Calculated properties

r2SCAN predicts that lithium fluoride has a V/N of 8.0 Å3/atom. In the lab, it shows a volume of 8.17 Å³/atom (diffraction).
r2SCAN+D3 gives alpha-elemental tin in Fd-3m a calculated bandgap energy of 0.00 eV. In experiments on Sn (Fd-3m), the band gap is 0.0 eV (α, 0 K).